DFT results

Ga1 N1, external pressure of 2.5 GPa / Tersoff (force field) / volume: 11 Å³ per atom; vs measured: Ga1 N1 (P63mc) at ambient pressure: volume 11.52 Å³/atom (diffraction)